| crystal | space group | case | theory | remark | result | lab value |
|---|---|---|---|---|---|---|
| Y4Ni3ZrO14 | R-3m | (21-31) surface, no spin | r²SCAN+U | may be polar | surface energy 1.64 J/m2 | - |
| BeZnTe2 | I-42d | temperature: 300 | r2SCAN | - | lattice thermal conductivity in its best direction at 300 K by the Boltzmann equation in r2SCAN 16.31 W/(m K); mean lattice thermal conductivity with one isotope of each element at 300 K by the Boltzmann equation in r2SCAN 16.89 W/(m K); share of the heat-carrying phonons' scattering that is by four-phonon collisions at 300 K by the Boltzmann equation in r2SCAN 9.2 %; free path beyond which half of the heat is carried at 300 K by the Boltzmann equation in r2SCAN 184.1 nm; lattice thermal conductivity along a at 300 K by the Boltzmann equation in r2SCAN 16.31 W/(m K); lattice thermal conductivity along b at 300 K by the Boltzmann equation in r2SCAN 16.31 W/(m K) | - |
| Nb2TaB3O12 | I41/amd | temperature: 300 | Boltzmann equation in r²SCAN | - | mean lattice thermal conductivity at 300 K by the Boltzmann equation in r2SCAN 32.15 W/(m K); lattice thermal conductivity in r2SCAN at 300 K in the worst direction 30.5 W/(m K); ratio of the best direction's lattice thermal conductivity to the worst's at 300 K by the Boltzmann equation in r2SCAN 1.16; mean width of the phonons, as a share of their frequency, at 300 K by the Boltzmann equation in r2SCAN 0.65 % | - |
| ZnHgKF6 | F-43m | - | r2SCAN | - | calculated band gap 0.00 eV | - |
| SnGeS2 | R3m | - | r2SCAN | - | shear modulus 8 GPa; Young's modulus 22 GPa | - |
| HgAg2SiO4 | Fmm2 | (100) surface plane | r2SCAN | - | surface energy 0.48 J/m2 | - |
| GdBiFe2O6 | Pmc21 | (100) surface | r2SCAN | - | surface energy 0.65 J/m2 | - |
| orthorhombic SnZnN2 | Pna21 | temperature: 300, mass of: N, mass: 24.0 | Boltzmann equation in r²SCAN, with N's mass set to 24 | - | share of the lattice thermal conductivity that is tunnelling between modes at 300 K by the Boltzmann equation in r2SCAN, with one element's mass changed 0.68 %; share of the heat-carrying phonons' scattering that is by four-phonon collisions at 300 K by the Boltzmann equation in r2SCAN, with one element's mass changed 5.2 %; free path beyond which half of the heat is carried at 300 K by the Boltzmann equation in r2SCAN, with one element's mass changed 360.7 nm; lattice thermal conductivity along a at 300 K by the Boltzmann equation in r2SCAN, with one element's mass changed 38.35 W/(m K); lattice thermal conductivity along b at 300 K by the Boltzmann equation in r2SCAN, with one element's mass changed 38.22 W/(m K); lattice thermal conductivity along c at 300 K by the Boltzmann equation in r2SCAN, with one element's mass changed 39.22 W/(m K) | - |
| Sc4Tb3CaTe8 | R-3m | - | r2SCAN | - | volume 27.6 Å³/atom | - |
| KNi2In9 | P6/mmm | (0001) surface, no spin | r2SCAN | - | surface energy 0.54 J/m2 | - |
| Cu2SiTe3 | Cc | - | r²SCAN+rVV10 | - | shear modulus 29 GPa; Young's modulus 75 GPa | - |
| Ag3Ba2KTe6 | Immm | - | r²SCAN+rVV10 | - | least plasma energy over polarisations 0.05 eV; ratio of the second-greatest to the greatest of the three principal plasma energies 0.98; share of sunlight that a flat surface absorbs 54 %; transmittance of daylight through a film 10 nm thick 81 %; plasmonic quality −ε1/ε2 at 633 nm 0.00; reflectance at 633 nm 22 % | - |
| 2H-MoTe2 | P63/mmc | - | r2SCAN | - | bulk modulus 27 GPa | bulk modulus = 39.41 GPa (powder, synchrotron X-ray diffraction in a diamond anvil cell) |
| SnCdK2 | Cmcm | - | r2SCAN | - | volume 37.8 Å³/atom | - |
| EuTa2WS6 | Amm2 | - | r2SCAN | - | volume 20.9 Å³/atom | - |
| Ni2MgBaO6 | R-3 | - | r2SCAN | - | density 4.68 g/cm³; energy above competing phases 21 meV/atom; cohesive energy 4.85 eV/atom | - |
| B3O3N | R32 | - | HSE06 | - | calculated least direct gap 5.93 eV; density 2.25 g/cm³; energy above competing phases 102 meV/atom | - |
| Ta7AlN8 | Fm-3m | (100) surface plane | r2SCAN | - | surface energy 1.22 J/m2 | - |
| SnP2S6 | R3 | - | r²SCAN+rVV10 | - | shear modulus 17 GPa; Young's modulus 42 GPa | - |
| InNiSc2 | Fm-3m | (331) surface plane, spin-unpolarized | PBEsol | - | work function 3.93 eV | - |
| chalcopyrite InAgTe2 | - | - | r2SCAN | - | magnetic moment 0.00 μB/atom | - |
| Fe2CoN3 | Imm2 | - | r2SCAN | - | volume 10.5 Å³/atom | - |
| Al6Ni7SrO18 | P-1 | - | r²SCAN+U | - | volume 9.5 Å³/atom | - |
| PuCsO4 | P21/c | - | HSE06 | - | calculated least direct gap 3.24 eV; calculated band gap with spin-orbit coupling 2.40 eV | - |
| Na3CaNb4O12 | Pm | - | r²SCAN+rVV10 | - | formation energy -2.89 eV/atom | - |
| Ni2TcNb5B6 | Cm | (203) surface plane, spin-unpolarized | PBEsol | - | surface energy 3.46 J/m2 | - |
| Cu6As4S9 | P21 | - | r²SCAN+rVV10 | - | volume 18.7 Å³/atom | Cu6As4S9 (P1): volume = 18.98 Å³/atom (diffraction) |
| GaTlCs6Sb4 | P-1 | (140) surface plane | r2SCAN | - | surface energy 0.21 J/m2 | - |
| Hf2ZnSe4 | Fd-3m | - | r2SCAN | - | contrast of the reflectance between polarisations at 633 nm 0 points; mean ε2 of the transitions between bands from 800 to 2500 nm 8.5; mean absorption of a small sphere in water from 700 to 1350 nm 23.9 μm² per μm³; mean absorption of a small sphere in water from 400 to 700 nm 7.0 μm² per μm³ | - |
| InSrBaSbO6 | R3 | - | HSE06 | - | volume 13.8 Å³/atom | - |
| LaNF | C2/m | - | r2SCAN | - | formation energy -2.71 eV/atom | - |
| BeLi6O4 | C2/c | - | r²SCAN, quasi-harmonic to first order | - | mean linear thermal expansion at 300 K by r2SCAN 23.5 10⁻⁶/K; mean Grüneisen parameter at 300 K by r2SCAN 1.60; thermal pressure coefficient at 300 K by r2SCAN 5.57 MPa/K | - |